Calculated properties

| Compound | Symmetry | System | Method | Cell volume per atom [Å³ per atom] | measured |
|---|---|---|---|---|---|
| RbNa5S6 | Amm2 | +1.5% biaxial strain in the (010) plane | LDA | 23.0 | - |
| monoclinic W2Mo3 intermetallic | C2/m | -0.75% strain applied along the [100] axis | r2SCAN | 15.8 | - |
| Nb5C2N3 | Immm | - | PBE | 11.0 | - |
| trigonal Ti2VCu3 intermetallic | P3m1 | - | PET-MAD-S 1.6 (machine-learned potential) | 13.6 | - |
| orthorhombic ZrGeO4 | Pmn21 | - | rigid-ion Morse (force field) | 11.1 | ZrGeO4 (I41/a): volume = 10.41 Å³/atom (diffraction) |
| Er2Fe3Sn5 | Ibam | - | PBE | 20.5 | - |
| rhombohedral GeSnSSe | R3m | at a pressure of 4 GPa | PET-MAD-S 1.6 (machine-learned potential) | 22.3 | - |
| rhombohedral Ru4GeSi3 | R3 | +1.5% biaxial strain parallel to (0001) | PET-OMat-S (machine-learned potential) | 13.9 | - |
| orthorhombic tantalum nickel germanide TaNiGe | Pnma | - | PBE | 14.3 | - |
| CdIn2S4 | Aem2 | - | r2SCAN | 26.2 | CdIn2S4 (Fd-3m): volume = 22.48 Å³/atom (diffraction) |
| rhombohedral Si3Ge3N8 | R3 | - | PBE | 10.7 | - |
| ReO3 | P6322 | - | PBEsol | 11.3 | ReO3 (Pm-3m): volume = 13.02 Å³/atom (diffraction) |
| tetragonal cesium silver yttrium fluoride Cs2AgYF6 | P4/mmm | P4/mmm site ordering, fraction of unlike pairs = 67% | PBE | 21.3 | - |
| Li3PS4 | I-42m | at 5 GPa | r2SCAN | 17.5 | - |
| trigonal InBN2 | P3m1 | - | PET-OMAD-S (machine-learned potential) | 10.5 | - |
| zinc-blende CuI | - | -1% biaxial strain parallel to (111) | PBE | 28.2 | unstrained CuI (F-43m): volume = 27.74 Å³/atom (diffraction) |
| monoclinic Cd8Se3Te5 | Pm | Pm site ordering, fraction of unlike pairs = 54% | bond-order (force field) | 31.5 | - |
| MnTe | F-43m | at 3 GPa | PET-OMat-S (machine-learned potential) | 29.7 | MnTe (P63/mmc) at ambient pressure: volume = 25.25 Å³/atom (diffraction) |
| hexagonal Cd2SeTe | P-6m2 | - | MACE-MPA-0 (machine-learned potential) | 26.4 | - |
| tetragonal Pb2SSe | P4/mmm | - | SevenNet-l3i5 (machine-learned potential) | 28.6 | - |
| orthorhombic indium scandium nitride InSc3N4 | Pmm2 | +3% biaxial strain parallel to (001) | r2SCAN | 14.0 | - |
| orthorhombic SnGeSi2O8 | Pmmm | - | rigid-ion Morse (force field) | 9.5 | - |
| tetragonal potassium manganese fluoride K2MnF4 | I4/mmm | -0.5% biaxial strain parallel to (001) | PBEsol | 16.1 | - |
| MoO3 | Cmcm | +1% biaxial strain in the (010) plane | rev-vdW-DF2 | 12.8 | unstrained MoO3 (Pnma): volume = 12.69 Å³/atom (diffraction) |